crystal	symmetry	case	method	result	expt.
double perovskite cesium sodium bismuth chloride	-	-	DFT (r2SCAN)	mass density 3.681 g/cm3; mean nearest-neighbour (NN) spacing 2.933 Å; a 10.86 Å; average distance from the Na site to its 6 nearest neighbors 2.730 Å	a = 10.843 Å (298 K, diffraction)
Ni3P (trinickel phosphide)	P6_322, No. 182	-	DFT (PBEsol)	mass density 7.223 g/cm3; mean nearest-neighbour (NN) spacing 2.136 Å; a 5.206 Å; lattice parameter c 4.056 Å; average distance from the P site to its 6 nearest neighbors 2.136 Å	Ni3P (Fe3P type, I-4): density 7.7 g/cm³ (298 K)
In (indium)	I4/mmm, No. 139	+2% uniaxial strain along [100]	DFT (PBEsol)	mass density 7.442 g/cm3; mean nearest-neighbour (NN) spacing 3.273 Å; mean transverse strain ε_trans -0.937 %	unstrained In (I4/mmm): density 7.2 g/cm³
CdZn2Sb2	P-3m1	-	DFT (r2SCAN)	mass density 6.704 g/cm3; mean nearest-neighbour (NN) spacing 2.796 Å; a 4.321 Å; lattice parameter c 7.457 Å; average distance from the Cd site to its 6 nearest neighbors 3.081 Å	-